According to HSE06 hybrid DFT, CdAl4Sb4S in #82 has a formation energy per atom of -0.33 eV/atom.
According to r2SCAN meta-GGA, the (0001) face of C40 titanium disilicide in #180 has an electron work function of 3.79 eV. As measured, TiSi2 (Fddd) has a work function of 4.53 eV (photoemission in ultrahigh vacuum).
According to PET-MAD, in a cluster expansion on structures that the potential relaxed and DFT didn't, magnesium orthogermanate in #227 (pair: Ge Mg) has an order–disorder transition temperature from an MLIP-based cluster expansion of 3740 K, a T for full site disorder (MLIP-based CE) of 3830 K, an antisite fraction at 1000 K from an MLIP-based cluster expansion of 0.0 % and an ordering energy from an MLIP-based cluster expansion of 135 meV/atom.
At the r²SCAN, against HSE06's band edges level, nitrogen substituting for oxygen in SnNbO4 in #8 shows a donor CTL below the CB minimum of 0.79 eV, an energy separation between the deepest defect level and the nearest band edge of 0.79 eV and a dopant acceptor level above the VBM of 1.11 eV.
According to r2SCAN meta-GGA, BaB2Se6 in Cmce has a shear modulus of 12 GPa and a Young's modulus E of 31 GPa.
At the r²SCAN+rVV10 level, DySbTe2Se in #160 shows a volumetric mass density of 6.66 g/cm³ and an energy relative to competing phases of 89 meV/atom.
According to r2SCAN meta-GGA, the (101) face of Tb2Ir2Si in #15 has a surface energy γ of 1.42 J m⁻².
According to r2SCAN meta-GGA, Rb2SiSb2 in #72 has an average volume per atom of 39.6 Å³ per atom.